triclinic copper niobium oxide (CuNbO3) in P-1
functional: r2SCAN+U
shear modulus G: 38 GPa
Young's modulus E: 104 GPa

orthorhombic Li2Si2O5 in Ccc2
functional: DFT (r2SCAN)
shear modulus G: 53 GPa
Young's modulus E: 130 GPa
experimental value: Young's modulus = 122 GPa (polycrystal, 295 K, ultrasonic resonance); Li2Si2O5 (amorphous): shear modulus = 30 GPa

1T-MoS2
functional: r2SCAN+rVV10
shear modulus G: 38 GPa
Young's modulus E: 92 GPa
experimental value: MoS2 (phase not stated): Young's modulus = 270 GPa (ultrathin 2D layer)

orthorhombic Ga4As2O9 in Cccm
functional: DFT (r2SCAN)
shear modulus G: 60 GPa
Young's modulus E: 157 GPa

monoclinic Na3AgGeNb2TeO12 in C2
functional: DFT (r2SCAN)
shear modulus G: 55 GPa
Young's modulus E: 141 GPa

tetragonal Ba5Sb2O2 in P4/mmm
functional: r2SCAN+rVV10
shear modulus G: 17 GPa
Young's modulus E: 46 GPa

tetragonal zirconium telluride (Zr3Te) in I-4
functional: DFT (r2SCAN)
shear modulus G: 43 GPa
Young's modulus E: 113 GPa

tetragonal lanthanum cobalt silicide (LaCoSi) in P4/nmm
functional: DFT (r2SCAN)
shear modulus G: 35 GPa
Young's modulus E: 84 GPa